First-principles data

At the r2SCAN+U level, Cs4KNiO4 (Pbca) shows a calculated smallest direct gap of 1.59 eV and a bandgap calculated with spin–orbit coupling (SOC) of 1.59 eV.
At the r2SCAN level, Ge₂MgO₈Sr₃ (C2/c) shows a cell volume per atom of 13.5 Å^3/atom.
According to r2SCAN+U, O₃Ti₂Zr (P6̄2m) has a ΔEf of -2.72 eV per atom.
At the r2SCAN+rVV10 level, AgAt (F4̄3m) shows a rigidity modulus of 4 GPa and a Young's modulus of 10 GPa.
At the r2SCAN level, Ag₂GeTe₄Zn (I4̄) (temperature: 300) shows a lattice contribution to the thermal conductivity at room temperature, maximized over direction (Boltzmann equation, r2SCAN functional) of 1.47 W/m-K, an average lattice thermal conductivity κL at room temperature without isotope scattering (Boltzmann transport equation, r2SCAN) of 1.48 W/m-K, a four-phonon (4ph) share of scattering among the phonons responsible for heat transport at room temperature from the Peierls–Boltzmann equation in r2SCAN of 23.9 %, a cutoff MFP giving half of the total lattice thermal conductivity at room temperature by the BTE with the r2SCAN meta-GGA of 75.5 nm, a phononic thermal conductivity κph parallel to the crystallographic a axis at room temperature from the BTE at the r2SCAN level of 1.47 W/m-K and a lattice thermal cond. κ_latt ∥ b (T = 300 K, r2SCAN, Boltzmann eq.) of 1.47 W/m-K.
At the PBEsol level, H₇In₆O₁₄Sn (P1) (compare: mixture) shows a V0 (PBEsol) of 10.08 Å^3/atom and a PBEsol formation energy of -1.453 eV per atom.
At the HSE06 level, Be₇O₈Zn (P4̄m2) shows a calculated smallest direct gap of 5.55 eV.
At the r2SCAN0 level, IO₆PrSr (P3̄1c) (remark: without LO-TO splitting) shows a highest-frequency Γ mode without LO–TO splitting of 753 cm-1.
According to Eliashberg theory (on r2SCAN's linear response, with PBEsol's spin-orbit correction), Au₃CsCu₂ (P6/mmm) (spin-orbit: if heavy) has a superconducting critical temperature Tc from the isotropic Eliashberg equations of 0.0 K, an anisotropic Eliashberg Tc with the r2SCAN functional (incl. SOC correction, if any) of 0.0 K, an electron-phonon coupling parameter λel-ph of 0.30, an Allen-Dynes logarithmic average frequency ωln (r2SCAN, any SOC correction included) of 6.2 meV, a r2SCAN electronic specific heat coefficient γ, including any spin-orbit correction of 3.68 mJ/(mol K²) and a λep⟨(ħω)²⟩ in r²SCAN, including any correction for spin–orbit coupling of 27 meV².
At the r2SCAN+rVV10 level, CsCuSe₄ (P2₁2₁2₁) shows a D_calc of 4.70 g/cc, an energy above the convex hull of competing phases of 34 meV atom⁻¹ and a cohesive energy per atom of 3.10 eV per atom.
According to r2SCAN+rVV10, O₂SnZn (Cmc2₁) has a D_calc of 5.83 g/cc, an energy above the convex hull of competing phases of 78 meV atom⁻¹ and a cohesive energy per atom of 4.20 eV per atom.
According to Boltzmann equation in r2SCAN+U, Hg₂Ni₃O₈Te (R3̄m) (remark: without scattering by spins) has a lattice thermal conductivity anisotropy κ_max/κ_min at room temperature (r2SCAN+U, BTE) of 1.00, a smallest principal value of the lattice thermal conductivity tensor at room temperature from the Boltzmann transport equation with r²SCAN+U of 2.47 W/m-K and a Tr(κph)/3 at room temperature from the phonon Boltzmann equation at the r2SCAN+U level of 2.48 W/m-K.
Measurements on Li3Sb (Fm-3m) find a smallest direct gap of 3.1 eV (film, optical). According to r2SCAN, Li₃Sb (Fm3̄m) has a calculated smallest direct gap of 2.98 eV.
At the r2SCAN level, Ga₃Mo₂Ta₇ (P4₂/mmc) shows a rigidity modulus of 59 GPa and a Young's modulus of 162 GPa.
At the r2SCAN+rVV10 level, Cu₂InS₄Sb (Cmc2₁) shows a magnetic moment per atom of 0.00 Bohr magnetons per atom.
At the r2SCAN+rVV10 level, In3GaS4 (R3m) shows a cell volume per atom of 25.1 Å^3/atom.